DFT results

DFT-PBEsol gives hexagonal BaAcTe2 [P63/mmc, no. 194] a volume of 38.4 Å³/atom.

r²SCAN+rVV10 predicts that rhombohedral Sr3Cu4 [R-3m, no. 166] has a volume of 26.7 Å³/atom.

r²SCAN+rVV10 predicts that tetragonal Li2(OH)F [I4mm, no. 107] has a volume of 10.7 Å³/atom.

When Ti2Cd (I4/mmm) is measured, the volume is 18.36 Å³/atom (diffraction). DFT-r2SCAN predicts that Ti2Cd [I4/mmm] has a volume of 18.2 Å³/atom.

r²SCAN+rVV10 gives trigonal GeSb4Te4 [P-3m1, no. 164] a volume of 30.9 Å³/atom.

r²SCAN+rVV10 gives tetragonal ordered In0.25Al0.75Sb [I-42m, no. 121] a volume of 30.4 Å³/atom.

r²SCAN+rVV10 gives tetragonal La2ThBe3Si3 [I41md, no. 109] a volume of 19.9 Å³/atom.

r²SCAN+D4 gives SbSeBr [Pnma] a volume of 29.4 Å³/atom.

r²SCAN+rVV10 gives tetragonal AcMgBiAs [I4/mmm, no. 139] a volume of 28.2 Å³/atom.

DFT-r2SCAN predicts that monoclinic Au4HgPbSb2 [Pm, no. 6] has a volume of 24.9 Å³/atom.

r²SCAN+rVV10 predicts that monoclinic KSn2Se4 [Cm, no. 8] has a volume of 32.3 Å³/atom.

r²SCAN+rVV10 predicts that tetragonal CsCu2S2 [P4/mbm, no. 127] has a volume of 26.7 Å³/atom.

In the lab, Li2TiO3 (C2/c) shows a volume of 8.86 Å³/atom (diffraction). DFT-r2SCAN gives orthorhombic lithium metatitanate (Li2TiO3) [Cmc21, no. 36] a volume of 11.0 Å³/atom.

DFT-r2SCAN predicts that hexagonal HgSn5 [P6/mmm, no. 191] has a volume of 26.9 Å³/atom.

DFT-r2SCAN gives Tl4BSe3Cl [R3m] a volume of 30.4 Å³/atom.

DFT-r2SCAN predicts that tetragonal ordered Na0.2Li0.8 [I4/mmm, no. 139] has a volume of 24.3 Å³/atom.

r²SCAN+rVV10 gives orthorhombic CaPbTi2O6 [Pmn21, no. 31] a volume of 11.7 Å³/atom.

r²SCAN+rVV10 predicts that tetragonal KHgCl [P4/nmm, no. 129] has a volume of 29.0 Å³/atom.

r²SCAN+rVV10 gives rhombohedral Li3PbSb3Te7 [R3, no. 146] a volume of 29.1 Å³/atom.

r²SCAN+rVV10 gives orthorhombic Rb2PdAs2 [Cmcm, no. 63] a volume of 30.0 Å³/atom.

DFT-HSE06 gives In2O [P-3m1] a volume of 20.6 Å³/atom.

r²SCAN+U predicts that Tl2NiMnO6 [R3] has a volume of 11.8 Å³/atom.

In the lab, TlCl (Pm-3m) shows a volume of 29.68 Å³/atom (diffraction). optB86b-vdW predicts that rock-salt thallium chloride [Fm-3m, no. 225] has a volume of 32.7 Å³/atom.

DFT-r2SCAN gives tetragonal Lu2Ni [I4/mcm, no. 140] a volume of 21.8 Å³/atom.

vdW-DF-cx predicts that trigonal Ca5Ge5H2Br14 [P3m1, no. 156] has a volume of 29.4 Å³/atom.

DFT-r2SCAN gives tetragonal HfNbMo4 [P4/mmm, no. 123] a volume of 16.8 Å³/atom.

DFT-r2SCAN predicts that Rb2KLuF6 [P21/c] has a volume of 19.4 Å³/atom.

DFT-r2SCAN gives monoclinic Ca2Pt2In [C2/c, no. 15] a volume of 22.6 Å³/atom.

DFT-r2SCAN predicts that Cs2CaSnO4 [Pnma] has a volume of 21.8 Å³/atom.

DFT-PBE gives tetragonal BaNi2B2C2 [I4/mmm, no. 139] a volume of 12.7 Å³/atom.

DFT-r2SCAN predicts that rhombohedral Ba2PbTeO6 [R-3, no. 148] has a volume of 16.2 Å³/atom.

DFT-r2SCAN gives LiPd2Al [I4/mmm] a volume of 13.4 Å³/atom.